First-principles data

Q: What does MACE-MPA-0 (machine-learned potential) give for YAu<sub>2</sub> (space group P6/mmm) (at p = 3 GPa)?
A: The shear modulus (Hill average) is 17.59 GPa, the Young's modulus (Hill average) is 50.08 GPa, the elastic constant C11 is 177.8 GPa, the elastic constant C12 is 161.6 GPa, the elastic constant C13 is 71.04 GPa and the elastic constant C33 is 109.3 GPa.

Task: estimate the PET-MAD-S 1.6 (machine-learned potential) result for TiGeN<sub>2</sub>O (space group Cm) (sheared by +4.5% between the [001] and [010] axes).
Answer: energy relative to the unstrained cell 2.649 meV/atom and shear stress 1.352 GPa

Q: What does PBEsol give for ZrSiC<sub>2</sub> (space group P3m1) (remark: doubtful)?
A: The mean electron mass is 0.77 m_e.

Task: estimate the r²SCAN+D3(BJ) result for cubic lanthanum aluminum oxide (+1.5% axial strain in the [110] direction).
Answer: computed smallest direct gap 3.965 eV
When unstrained LaAlO3 (R-3c) is measured, the band gap is 5.6 eV (single crystal, optical measurement).

Task: estimate the PBEsol result for PtPdNi<sub>2</sub>Ge<sub>4</sub> (space group Pm) (under uniaxial strain of -3.6% in the [010] direction, other dimensions fixed) (remark: doubtful).
Answer: energy relative to the unstrained cell 12.81 meV/atom

Q: What does r2SCAN give for TiGeSiO<sub>6</sub> (space group P2)?
A: The volume is 17 Å³/atom.

Task: estimate the PBE+U result for EuPdSi (space group P2<sub>1</sub>3).
Answer: energy of formation -0.8 eV/atom

Q: What does r2SCAN give for cubic BZO (remark: doubtful: two programs disagree under PBEsol)?
A: The elastic constant C11 is 321.4 GPa, the Poisson's ratio (Hill average) is 0.244 and the longitudinal speed of sound in a polycrystal is 6.953 km/s.
When it is measured, the Poisson's ratio is 0.31.